Calculated properties

crystal; symmetry; case; lab value; theory; remark; calculated band gap [eV]
BaH2TeO2F4; Pmn21; (100) surface, 4.1 Å film; bulk BaH2TeO2F4 (Pmn21): optical gap = 5.9 eV; rMS-RPBEl; -; 5.4
La6GaSb2; P-62m; (10-10) surface, 14.7 Å film; -; HSE06 hybrid DFT; -; 0.0
CsClF; #139; (110)-oriented surface, 9.0 Å thick film; -; r2SCAN+SOC; -; 3.7
Ca6PdBi2; -; (10-10) surface slab, around 7 Å in thickness, indices relative to the ordered structure's axes, outermost Ca exchanged for Mg; -; HSE06 hybrid DFT; -; 0.0
Ti4CO5; #12; (100)-oriented surface, 18.3 Å thick film; -; DFT-LDA; -; 0.0
rhombohedral KO3I; -; -; KO3I (P1): optical gap = 4.02 eV (single crystal, 298 K, optical absorption edge); HSE06@PBE; -; 3.5
MgGaAlO4; Imma; -; -; GW (G0W0@HSE06); -; 6.9
Co2AlSi; #123; (110)-oriented surface, 7.6 Å thick film; -; DFT-LDA; -; 0.0
Cs2InCrI6; #225; (110)-oriented surface, 8.3 Å thick film; -; GGA-PBEsol; not the ground state; 1.1
rock-salt gallium phosphide; -; (001)-oriented surface, 10.2 Å thick film; GaP (phase not stated): band gap = 2.26 eV (indirect, p-type); rSCAN; -; 0.0
In3PSb2; Cm; (010) surface, 13.4 Å film; -; HSE06 hybrid DFT; -; 1.1
bismuth telluride; #160; two-dimensional structure, 2 ML; Bi2Te3 (R-3m): band gap = 0.1 eV (film, 2 layers, Scanning tunnelling spectroscopy); HISS; -; 1.1
PdAgZn2; #123; (110)-oriented surface, 6.0 Å thick film; -; HSE06 hybrid DFT; -; 0.0
Hf2NiAg3; P4mm; (110) surface, 7.2 Å film; -; r2SCAN meta-GGA; -; 0.0
CuAu-type NbIr; -; (101)-oriented surface, 11.4 Å thick film; bulk NbIr (phase not stated): band gap = 0 eV (a metal, no gap); HISS; -; 0.0
Ti3Fe5RuGe3; #44; -; -; WC; -; 0.0
Sr2In2Al; #12; (001)-oriented surface, 10.5 Å thick film; -; HSE12; -; 0.0
ZrSnS2Te2; #6; two-dimensional structure, 1-layer slab; -; HSEsol; -; 0.0
Hf3RhCo2Al3; -; (10-10) surface slab, around 12 Å in thickness, indices relative to the ordered structure's axes, outermost Hf exchanged for Nb; -; HISS; -; 0.0
Pt2Ag; #164; -; -; optB86b-vdW; -; 0.0
Bi3SbS6; Cmc21; -; -; sX-LDA; -; 1.6
La2Pd2Cu; Immm; -; -; HSE06 hybrid DFT; -; 0.0
cotunnite (lead chloride); -; (110)-oriented surface, 5.4 Å thick film; bulk PbCl2 (orthorhombic, Pnma): band gap = 4.88 eV (298 K); DFT-LDA; -; 3.5
Y3Ge2; P4/mbm; -; -; vdW-DF3-opt1; -; 0.0